Computed values

## ZrNbNiP (#11)
r²SCAN results
elastic constant (C11): 350 GPa
elastic constant (C12): 123 GPa
elastic constant (C13): 111 GPa
elastic constant (C22): 321 GPa
elastic constant (C23): 151 GPa
elastic constant (C33): 282 GPa

## HfMnCo₂Ir₂Ga₂ (#115)
r²SCAN results
magnetisation: 0.55 T
spin polarisation at Fermi level: 51 %

## BaZn(SeO₃)₂ (#14)
r²SCAN results
mean electron effective mass: 7.10 electron masses

## La₂Pt₃Ga₄Sn (#115)
r²SCAN results
plasma frequency: 4.29 eV
rms Fermi velocity: 5.32 ×10⁵ m/s
resistivity times mean free path: 15.5 ×10⁻¹⁶ Ω m²
lowest plasma frequency: 2.27 eV
highest plasma frequency: 5.00 eV
resistivity times mean free path along best axis: 11.7 ×10⁻¹⁶ Ω m²

## ZrVS₄ (#12)
r2SCAN+rVV10 results
permittivity at 633 nm (ε1): 9.6
permittivity at 633 nm (ε2): 9.1

## Rb2KWS4 (I-4)
HSE results
sizes of the largest moments within atomic spheres (W): 0.47 μB

## FePt3 (Pmmn)
r²SCAN results
net magnetic moment: 1.13 μB per atom
measured: Fe0.25Pt0.75 (alloy, Fm-3m): saturation moment per atom 0.94 μB (4.2 K, magnetization)

## Ba2Rh3PdSb4 (P-4m2)
r²SCAN results
mean Bader basin volume (Ba): 25.0 Å³
mean Bader basin volume (Rh): 22.1 Å³
mean Bader basin volume (Pd): 21.2 Å³
mean Bader basin volume (Sb): 24.4 Å³

## Sr₂Pd₄GeSb₃ (#115)
r²SCAN results
nearest neighbours (Pd–Ge): 2.64 Å
nearest neighbours (Pd–Sb): 2.64 Å
nearest neighbours (Sr–Sb): 3.49 Å

## Y₃MnAu₅ (#148)
r²SCAN results
field gradient Vzz (Y): -1.43 ×10²¹ V/m²
field gradient's asymmetry (Y): 0.79
field gradient Vzz (Mn): -1.34 ×10²¹ V/m²
field gradient's asymmetry (Mn): 0.00
quadrupole coupling size (Mn): 10.7 MHz
highest NQR line (Mn): 3.21 MHz

## Sc3Al5 (Pnma)
r²SCAN results
nearest neighbours (Al–Al): 2.66 Å
nearest neighbours (Sc–Al): 2.79 Å

## Ag₃Ga₅ (#25)
r²SCAN results
volume: 17.3 Å³ per atom

## L21 ScAu₂Al
r²SCAN results
elastic constant (C11): 149 GPa
elastic constant (C12): 119 GPa
elastic constant (C44): 29.0 GPa

## Tm₂Os₃Ga₁₀ (#127)
r²SCAN results
states at the Fermi level per eV per atom of its element (Tm 5d): 0.14
states at the Fermi level per eV per atom of its element (Os 5d): 0.39
states at the Fermi level per eV per atom of its element (Ga 4s): 0.016
states at the Fermi level per eV per atom of its element (Ga 4p): 0.10

## NaBi(CO₃)₂ (#26)
r²SCAN results
distance to the next valence band: 0.00 eV

## YCoFeO₅ (#14)
r2SCAN+U results
elastic constant (C11): 355 GPa
elastic constant (C12): 133 GPa
elastic constant (C13): 121 GPa
elastic constant (C22): 228 GPa
elastic constant (C23): 125 GPa
elastic constant (C33): 366 GPa